Calculated properties

1. monoclinic RuCo₅ [C2/m]: DFT-PBEsol unit-cell parameter a 12.93 Å, b 2.493 Å, c-axis length 4.323 Å, calculated density 10.01 g/cm^3, average nearest-neighbor distance 2.446 Å, lattice parameter β (conventional cell) 109.5 deg
2. monoclinic VCl₂ [C2/m], (001) plane strained biaxially by -2%: DFT (LDA) (remark: doubtful) conduction-band effective mass 1.57 m₀
3. Sc3GaN4 [C2/m]: DFT-PBEsol B0 212 GPa
4. rhombohedral Bi₂AlFeO₆ [R3], uniaxially strained by +3% along [0001]: mBJ (remark: not the ground state) highest spin moment of any atom 4.118 Bohr magnetons
5. trigonal Bi₄TeSe [P3̄m1]: DFT-PBEsol N(E) within ~0.4 eV of EF 0.464 states/eV per atom
6. trigonal Mn₃CuV₂O₉ [P3c1]: PBE+U magnetic moment per atom 0.93 Bohr magnetons per atom
7. VS₂, freestanding sheet, uniaxial strain of +3% in the sheet plane, transverse to the shortest primitive vector: DFT (r2SCAN) (remark: doubtful) elastic strain energy 7.482 meV/atom
8. trigonal ScAlN₂ [P3m1]: GW (G₀W₀@PBE) calculated energy band gap 3.94 eV
9. trigonal HfZr₂CN₂ [P3̄m1]: PET-OMat-S (machine-learned potential) E_form -1.57 eV/atom
10. tetragonal LaGaGe [I4₁md]: SevenNet-l3i5 (machine-learned potential) cell volume per atom 23.6 Å³/atom
11. trigonal Pb₂CaI₆ [P3m1], (0001) plane strained biaxially by +0.75%: PET-OMat-S+D3(BJ) (machine-learned potential) elastic strain energy 0.399 meV/atom, mean biaxial stress (tension positive) 0.204 GPa
12. cristobalite-type BPO₄: DFT (r2SCAN) arithmetic mean of the Voigt and Reuss shear moduli 65.79 GPa, polycrystalline Young's modulus (Hill) 147.1 GPa, C11 159.1 GPa, C12 -38.87 GPa, C13 50.74 GPa
13. ZrS₂, freestanding sheet: HSEsol calculated energy band gap 1.96 eV
14. tetragonal MgCd₂S₃ [I4̄m2]: DFT-PBE static k value 8.8
15. orthorhombic InGaP₂ [Pmn2₁], (001) plane strained biaxially by -1.5%: DFT (r2SCAN) wavenumber of the lowest-lying optical phonon at the Brillouin zone centre (negative if imaginary) 63.59 cm^-1, ⟨ε∞⟩ 9.535, orientationally averaged refractive index in the long-wavelength limit 3.088
16. monoclinic TiIrSi₂ [P2₁/m]: DFT (r2SCAN) distance from iridium to the closest atom in its first coordination shell 2.426 Å, longest Ir–neighbour distance in the first coordination sphere 2.588 Å
17. TiWCP [P-6m2], -0.5% uniaxial strain along [0001]: LAK N(E) within ~0.2 eV of EF 0.389 states/eV per atom
18. hexagonal GeTe [P6₃/mmc]: HSE06@PBE calculated direct gap Eg,dir 0.552 eV
19. Mo₂SeS₃, freestanding sheet: DFT-PBE (remark: doubtful) mh* (harmonic average over directions) 0.604 m₀
20. monoclinic HfVSe₄ [P2/m]: PBE+D3(BJ) (remark: doubtful: the average over energy may be far from the value at the Fermi level itself, and can even change the other way) N(E) within ~0.2 eV of EF 0.454 states/eV per atom, DOS spin polarization near EF 70.90 %
21. rhombohedral InGaN₂ [R3m]: DFT (LDA) (remark: doubtful: the gap is so narrow that the bands may be inverted) mh* (harmonic average over directions) 0.124 m₀
22. trigonal Te [P3₂21], uniaxially strained by -0.8% along [11̄00]: revPBE (remark: doubtful: the differences between the cells may be largely numerical noise or rounding; without LO-TO splitting) highest phonon wavenumber at q = 0 (without LO–TO splitting) 138 cm^-1 [experimental value: unstrained Te (P3221): highest zone-centre phonon 142 cm⁻¹ (Raman)]
23. rhombohedral Ti₄C₃N [R3̄m], under biaxial strain of +1.5% in the (0001) plane, other dimensions fixed: DFT-PBE average nearest-neighbor distance 2.159 Å, distance from titanium to the closest atom in its first coordination shell 2.143 Å, longest Ti–neighbour distance in the first coordination sphere 2.205 Å
24. trigonal YGe₂InTe₅ [P3m1], (0001) plane strained biaxially by -2%: optB88-vdW elastic strain energy 5.982 meV/atom, mean biaxial stress (tension positive) -1.600 GPa
25. rhombohedral NiZnTe₂ [R3m]: DFT (r2SCAN) calculated energy band gap 0.00 eV
26. tolbachite (CuCl₂), [100]–[010] shear strain: +4.5%: rev-vdW-DF2 magnetic moment per atom 0.00 Bohr magnetons per atom
27. cubic perovskite KNiF3 [Pm-3m]: DFT-PBE (remark: not the ground state) magnetic moment per atom 0.40 Bohr magnetons per atom
28. tetragonal K₂NiZnF₆ [P4/mmm]: PBE+U magnetic moment per atom 0.00 Bohr magnetons per atom
29. NiCo3GeSi3 [R3], at 7.5 GPa: DFT-PBE N(E) within ~0.2 eV of EF 0.387 states/eV per atom
30. CdHgSTe [R3m]: DFT-PBE unit-cell parameter a 4.463 Å, c-axis length 21.85 Å, calculated density 6.247 g/cm^3, average nearest-neighbor distance 2.648 Å, distance from sulfur to the closest atom in its first coordination shell 2.547 Å, longest S–neighbour distance in the first coordination sphere 2.687 Å
31. cubic SnSi₃Ge₄ [P4̄3m]: DFT-PBEsol calculated direct gap Eg,dir 0.215 eV
32. SnYSbTe₄, freestanding sheet: revTPSS (remark: doubtful) electron affinity χ 5.32 eV